H6N2RbS (space group C2/c) by r²SCAN+rVV10 => volume 12 Å³ per atom
Ba4Pt (space group Cmce) by r²SCAN+rVV10 => volume 53 Å³ per atom
CeClF4Na (space group C2/m) by DFT-r2SCAN => volume 18 Å³ per atom
PdS8Ti4 (space group R-3m) by DFT-r2SCAN => volume 19 Å³ per atom
In5Bi2 (space group C2/m) by r²SCAN+rVV10 => volume 29 Å³ per atom
C6H3ClF3NO (space group P21/c) by r²SCAN+rVV10 => volume 11 Å³ per atom; vs measured: volume = 11.95 Å³/atom (120 K, diffraction)
BaLaS2 (space group P63/mmc) by r²SCAN+rVV10 => volume 28 Å³ per atom
K3PuO4(OH)2·2H2O (space group P21/c) by r²SCAN+U => volume 12 Å³ per atom
Ag15Ba2Sn2 (space group R-3m) by DFT-r2SCAN => volume 21 Å³ per atom
Cl4OTlW (space group C2/m) by r²SCAN+U+rVV10 => volume 23 Å³ per atom
Br2H6N2Ni (space group C2/m) by r²SCAN+U+rVV10 => volume 12 Å³ per atom
Co2CrS4 (space group Imma) by DFT-r2SCAN => volume 16 Å³ per atom